Simulation summary

Q: What does PBEsol give for Ba4Nb2O9 (space group P-62m)?
A: The volume per atom is 16.9 Å³/atom.

Task: estimate the r2SCAN result for Ru.
Answer: volume per atom 13.5 Å³/atom
When it is measured, the volume is 13.57 Å³/atom (diffraction).

Q: What does r²SCAN+rVV10 give for In4Se3 (space group Pnnm)?
A: The volume per atom is 27.8 Å³/atom.

Task: estimate the PBEsol result for TiV2C (space group P4/nmm).
Answer: volume per atom 11.8 Å³/atom

Task: estimate the r2SCAN result for SmAgIn2 (space group P4/mbm).
Answer: volume per atom 24.0 Å³/atom

Q: What does r2SCAN give for Sr4SnN4 (space group C2/c)?
A: The volume per atom is 19.6 Å³/atom.

Q: What does r2SCAN give for Ca2NiAlO5 (space group Ima2)?
A: The volume per atom is 11.5 Å³/atom.

Q: What does r2SCAN give for ScRu6P4 (space group P-6m2)?
A: The volume per atom is 13.6 Å³/atom.

Q: What does r²SCAN+rVV10 give for Ba5Bi3O11 (space group Amm2)?
A: The volume per atom is 18.2 Å³/atom.

Task: estimate the r2SCAN result for Hf2O (space group P-31m).
Answer: volume per atom 15.2 Å³/atom

Task: estimate the r²SCAN+U result for LiWP2O7 (space group C2).
Answer: volume per atom 11.3 Å³/atom

Q: What does r2SCAN give for Ba2Ca(BO3)2 (space group C2/m)?
A: The volume per atom is 13.8 Å³/atom.
In the lab, it shows a volume of 13.76 Å³/atom (diffraction).